crystal; space group; theory; volume [Å3/atom]; experimental value
Al1 Br6 Cs2 Rb1; #87; r²SCAN+rVV10; 36.3; -
N1 Nb1 O1; #156; r²SCAN+rVV10; 13.0; N1 Nb1 O1 (P21/c): volume = 10.65 Å³/atom (diffraction)
Cs1 In1 Te2; #140; r²SCAN+rVV10; 38.8; Cs1 In1 Te2 (C2/c): volume = 42.56 Å³/atom (293 K, diffraction)
Co1 O3 Rb1; #194; DFT (r2SCAN); 14.7; -
Be2 K1 Pt2; #139; DFT (r2SCAN); 19.7; -
Co1 F1 Li1 O4 S1; #2; DFT (r2SCAN); 11.0; -
Ge2 N2 O1; #36; DFT-PBE; 14.3; volume = 13.68 Å³/atom (diffraction)
As2 Cu1 K1 Ti1; #119; r²SCAN+rVV10; 22.4; -